[MACE-MPA-0 (machine-learned potential)] rhombohedral GaAlO₃ (No. 155), -2% biaxial strain in the (0001) plane: V/N = 9 A^3/atom
[rev-vdW-DF2] rhombohedral PbSiAs₂ (No. 160), at 6 GPa: V/N = 23 A^3/atom
[RPBE] cubic CoRu (No. 221): V/N = 13 A^3/atom
[SevenNet-0 (machine-learned potential)] monoclinic SnGeSi₂O₈ (No. 6), -2% biaxial strain in the (010) plane: V/N = 9 A^3/atom
[DFT-PBE] tetragonal MnFeCo₂Pt₂Ni₂ (No. 123), +1.2% biaxial strain in the (001) plane: V/N = 13 A^3/atom
[DFT-PBEsol] trigonal lithium calcium silicate (No. 152), +1.2% uniaxial strain along [0001]: V/N = 11 A^3/atom [measured: unstrained Li2CaSiO4 (I-42m): volume = 10.33 Å³/atom (diffraction)]
[DFT-PBEsol] monoclinic K₂MgHfO₄ (No. 12): V/N = 13 A^3/atom
[DFT-PBE] CaC2-type barium peroxide: V/N = 18 A^3/atom [measured: volume = 16.33 Å³/atom (diffraction)]
[PET-OMAD-S (machine-learned potential)] orthorhombic In₄P₂AsSb (No. 25), +0.75% uniaxial strain along [010]: V/N = 28 A^3/atom
[DFT-PBEsol] TaNbCN (P3m1), at 5 GPa: V/N = 11 A^3/atom
[DFT-PBEsol] rhombohedral IGZO (No. 160), -1.5% uniaxial strain along [0001]: V/N = 12 A^3/atom
[RPBE] orthorhombic nickel monosilicide (No. 59): V/N = 12 A^3/atom [measured: NiSi (Pnma): volume = 12.15 Å³/atom (diffraction)]
[DFT (r2SCAN)] Bi2Ti2O7 (Fd-3m): V/N = 13 A^3/atom
[PET-OMat-S+D3(BJ) (machine-learned potential)] orthorhombic chromium arsenate (No. 63) (remark: not the ground state): V/N = 11 A^3/atom
[DFT-PBEsol] Mg3CdN2I2 (Cmm2): V/N = 22 A^3/atom
[Stillinger-Weber (force field)] cubic Zn₃HgTe₄ (No. 215), P-42m order: V/N = 30 A^3/atom
[MACE-MPA-0 (machine-learned potential)] trigonal PbSi₃C₄ (No. 156), +1.5% uniaxial strain along [11-20]: V/N = 13 A^3/atom
[DFT-PBEsol] Pb2MgFeO4 (Pmmm): V/N = 14 A^3/atom
[DFT-PBE] ThCr2Si2-type SrCo₂P₂: V/N = 17 A^3/atom [measured: volume = 16.71 Å³/atom (diffraction)]
[DFT (LDA)] orthorhombic SrCaNi₅Zn₅ (No. 35), +3% uniaxial strain along [100]: V/N = 15 A^3/atom
[DFT-PBEsol] spinel MnTi₂O₄, +2% uniaxial strain along [001]: V/N = 11 A^3/atom
[rigid-ion Morse (force field)] monoclinic GeSiO₄ (No. 3), -0.5% uniaxial strain along [001]: V/N = 14 A^3/atom
[SevenNet-0+D3(BJ) (machine-learned potential)] trigonal Ga₃AlAs₄ (No. 156): V/N = 23 A^3/atom
[PET-OMat-S+D3(BJ) (machine-learned potential)] cubic Sc₃InN₄ (No. 215), -1% biaxial strain in the (111) plane: V/N = 14 A^3/atom
[PBE+U] triclinic Ba₂Mn₇F₁₈ (No. 2): V/N = 15 A^3/atom
[MACE-MPA-0 (machine-learned potential)] Hf4Zr2NbN7 (C2/m), -1.5% uniaxial strain along [001]: V/N = 12 A^3/atom
[DFT (r2SCAN)] beta-copper(I) selenide: V/N = 16 A^3/atom [measured: Cu2Se (F-43m): volume = 16.60 Å³/atom (diffraction)]
[SevenNet-l3i5+D3(BJ) (machine-learned potential)] monoclinic Sn₃Ge₃N₈ (No. 6): V/N = 15 A^3/atom
[DFT (LDA)] HfTiSi2 (Pmmm): V/N = 15 A^3/atom
[PBE+U] Cd2MnOF4 (Cmcm): V/N = 17 A^3/atom
[DFT (r2SCAN)] tetragonal AlAg (No. 123): V/N = 17 A^3/atom [measured: AlAg (R-3m): volume = 17.18 Å³/atom (diffraction)]
[WC] cubic tungsten dioxide (No. 225), at 6 GPa: V/N = 10 A^3/atom [measured: WO2 (P21/c) at ambient pressure: volume = 11.09 Å³/atom (diffraction)]